Compound & Symmetry & System & experiment & Theory & Remark & Calculated energy band gap [eV] \\
\hline
HfPtPdCu & I-4m2 & - & - & MVS & - & 0.00 \\
In2Sb2S3Te3 & R-3m & on the lattice of Bi2Sb2S3Te3 & - & rVV10 & - & 0.00 \\
Be$_4$CdTe$_5$ (beryllium cadmium telluride) & I$\bar{4}$m2 & - & - & HISS & - & 2.73 \\
Sr4BaS5 & I4/mmm & on the lattice of Sr4PbS5 & - & PBEsol & - & 2.02 \\
ZrHf2SSe5 & P3m1 & at 1.5 GPa & - & DSH & - & 1.02 \\
CdAl$_4$As$_4$Te & R3m & lattice parameters set to CdAl$_4$P$_4$Te values & - & LDA & - & 0.39 \\
Cd$_8$S$_6$SeTe & R3m & uniaxially strained by +2% along [0001] & - & r²SCAN50 & - & 2.69 \\
In$_5$P$_3$Sb$_2$ & I$\bar{4}$m2 & - & - & HSEsol & - & 0.41 \\
ScInN$_2$ (scandium indium nitride) & R3m & uniaxially strained by +1.5% along [0001] & - & evGW@r²SCAN & - & 2.26 \\
aluminum indium tungsten oxide AlInWO₆ & P312, no. 149 & -2% biaxial strain in the (10-10) plane & - & BEEF-vdW & - & 2.21 \\
MgLi$_2$SnTe$_4$ (magnesium lithium tin telluride) & I$\bar{4}$ & - & - & DD-r²SCANH & - & 2.44 \\
Rb$_2$VF$_4$ (rubidium vanadium fluoride) & I4/mmm & biaxial ε$_∥$ = -1%, (001) plane & - & PBEsol & - & 0.93 \\
intermetallic TaCu$_2$Al & Cmmm & - & - & HSE06 & - & 0.00 \\
Hf$_3$Si$_2$ (hafnium silicide) & P4/mbm & biaxial ε$_∥$ = -2%, (110) plane & - & LDA & - & 0.00 \\
Y2O3 & Pbcn & at 15 GPa & Y2O3 (Ia-3) at ambient pressure: band gap = 5.5 eV & DD-r²SCANH & - & 7.23 \\
Zn4As2IBr & I-4 & -0.8% biaxial strain in the (100) plane & - & GW (G0W0 from HSE06) & - & 2.60 \\
D022 VPd$_3$ & - & +2% (001) biaxial strain, out-of-plane dimension fixed & - & HISS & - & 0.00 \\
Hf$_2$VCN$_2$ & Imm2 & - & - & WC & not the ground state; doubtful & 0.00 \\
TaO$_2$ (tantalum dioxide) & P4$_2$/mnm & lattice parameters set to VO$_2$ values & TaO2 (P42/mnm): band gap = 0.3 eV (film, spectroscopic ellipsometry) & HSE06 & - & 0.00 \\
InS (indium monosulfide) & Pnnm & +1% (100) biaxial strain, out-of-plane dimension fixed & unstrained InS (orthorhombic, Pnnm): band gap = 2.11 eV (single crystal, 10 K, optical absorption) & WC & - & 1.31 \\
rock salt barium oxide & - & - & band gap = 3.9 eV & LC-ωPBE & - & 8.56 \\
In$_3$GaN$_2$As$_2$ & Cm & +1% (010) biaxial strain, out-of-plane dimension fixed & - & HSE06 & - & 0.00 \\
MgZn$_3$S$_4$ (magnesium zinc sulfide) & P3m1 & - & Zn0.75Mg0.25S (alloy, P63mc): band gap = 3.95 eV (film, 300 K, optical transmission) & revM11 & - & 8.47 \\
CsCaBr$_2$Cl & Cmmm & - & - & DD-r²SCANH & - & 7.68 \\
intermetallic Ti$_4$AgAl$_3$ & I4/mmm & lattice parameters set to Sc$_4$AgAl$_3$ values & - & r²SCAN-L & - & 0.00 \\
RbSnAs (rubidium tin arsenide) & R3m & lattice parameters set to KSnAs values & - & rMS-RPBEl & - & 0.58 \\
In$_4$N$_3$P & Pm & - & - & BLYP & - & 0.00 \\
NaAg$_2$AlF$_6$ (sodium silver aluminum fluoride) & R$\bar{3}$ & - & - & r²SCAN0 & - & 5.60 \\
BaAg2P2 & I4/mmm & on the lattice of BaCu2P2 & - & r²SCAN & - & 0.00 \\
intermetallic Mg$_3$Pt$_6$CoNi$_2$ & C2/m & - & - & HSE06 & - & 0.00 \\
InGa3PAs3 & R3m & +3% uniaxial strain along [1-100] & - & PBEsol & - & 0.00 \\
BaTiNb$_2$O$_8$ (barium titanium niobium oxide) & P$\bar{3}$m1 & uniaxially strained by -3% along [11$\bar{2}$0] & - & HSE06 & - & 4.49 \\